compound	symmetry	method	result	measured
tetragonal Zr2Rh	I4/mmm, No. 139	r2SCAN+rVV10, for the best-conducting or the mean polarisation	energy of the lowest plasmon for the best-conducting or the mean polarisation 11.96 eV	-
ZrNBr	I-4m2	r2SCAN+rVV10	static permittivity 15.5	-
monoclinic ScI2Cl	C2/m, No. 12	r2SCAN+rVV10	volume 35.5 Å³/atom	-
KC2N3	P21/m	HSE06+D3	volume 13.1 Å³/atom	KC2N3 (P21/c): volume = 17.37 Å³/atom (diffraction)
ScRh3Ir2	P-3m1	r2SCAN	width of the hyperbolic range of photon energy 0.00 eV; chroma C* 8; lightness L* 88; redness a* -2; yellowness b* 8; least plasma energy over polarisations 4.73 eV	-
trigonal Mg3Si2Te6	P-31c, No. 163	G0W0 from r2SCAN, before the exciton	calculated band gap by G0W0, before the exciton 2.49 eV	-
monoclinic Sr3Ca2SnS6	C2/m, No. 12	r2SCAN	density 3.52 g/cm³; energy above competing phases 42 meV/atom; cohesive energy 4.64 eV/atom	-
ZrIr2B2	P31	r2SCAN	density 13.60 g/cm³; cohesive energy 7.20 eV/atom	-